| Formula | Symmetry | Case | experiment | Functional | Remark | Result |
|---|---|---|---|---|---|---|
| trigonal Ge₂Si | P3m1, #156 | +0.75% uniaxial deformation along [112̄0] | - | Tersoff (force field) | - | atomic volume 21.8 Å³/atom |
| monoclinic ordered Ge₁.₅Si₁.₅N₄ | Pm, #6 | +3% uniaxial deformation along [100] | - | CHGNet 0.3.0 (machine-learned potential) | - | atomic volume 11.8 Å³/atom |
| trigonal Mg₄GeSiO₈ | P3m1, #156 | under biaxial strain of +1.5% in the (0001) plane | - | DFT (PBE) | - | strain energy Es 2.855 meV atom⁻¹; avg. in-plane stress (+ = tension) 3.005 GPa |
| hexagonal Ru₂B₃ | P6₃/mmc, #194 | (101̄0)-plane biaxial strain: +2%, cell clamped out of plane | - | PW91 | - | density of states N(E) averaged over approximately EF ± 0.2 eV 0.233 states/eV per atom |
| TiSiO4 | P2 | +0.8% uniaxial strain along [010] | - | HSE06 hybrid DFT | - | calculated minimum vertical band gap 5.757 eV |
| orthorhombic ordered W₀.₇₅Mo₀.₂₅Se₂ | Imm2, #44 | +3% uniaxial deformation along [001] | - | rVV10 | doubtful | electron effective mass m* 0.74 m0 |
| 1T-TaSe₂ | - | in the HfSe₂ lattice | - | PBE+D3(BJ) | - | C13 2.48 GPa; C33 28.46 GPa; C44 15.61 GPa; polycrystalline Poisson's ratio ν (Hill average) 0.105 |
| orthorhombic Mg₂Hg₂OF₆ | Pmmn, #59 | - | - | PBE+D3(BJ) | doubtful: it includes the strain energy of another functional's geometry | formation energy -2.29 eV/atom |
| 4H-C | - | - | C (diamond, Fd-3m): band gap = 5.4 eV (300 K) | HSE06@PBE | - | calculated energy band gap 5.68 eV |
| WMoN | R3m | - | - | DFT (PBEsol) | - | cell parameter a 2.875 Å; lattice parameter c 14.91 Å; density 13.71 g cm⁻³; nearest-neighbor distance averaged over all atoms 2.141 Å; smallest first-neighbour distance of molybdenum 2.141 Å; first-shell Mo bond distance (max.) 2.141 Å |
| MoFe2B4 | Immm | +1.5% biaxial strain in the (100) plane | - | DFT-LDA | - | net magnetization 0.20 μB/atom |
| MgTa2O6 | P-421m | - | MgTa2O6 (P42/mnm): optical gap = 4.28 eV (at an unstated temperature, from the absorption edge in transmission, on a single crystal) | HSE06@PBE | - | calculated energy band gap 5.04 eV |
| trigonal ordered In₀.₅Al₀.₅Sb | P3m1, #156 | shear strain of +3.6% between the [112̄0] and [0001] directions | - | DFT (PBEsol) | - | lowest optical phonon frequency at Γ (imaginary shown as negative) 34.97 cm^-1 |
| rhombohedral ordered RuGe₀.₂₅Si₀.₇₅ | R3, #146 | - | - | rSCAN | - | atomic volume 13.4 Å³/atom |
| trigonal Cd₃Mg₃S₅Te | P3m1, #156 | - | - | MACE-MPA-0+D3(BJ) (machine-learned potential) | - | atomic volume 25.2 Å³/atom |
| rock-salt ZrAs | - | - | ZrAs (P63/mmc): volume = 20.16 Å³/atom (diffraction) | PET-MAD-S 1.6 (machine-learned potential) | - | atomic volume 20.4 Å³/atom |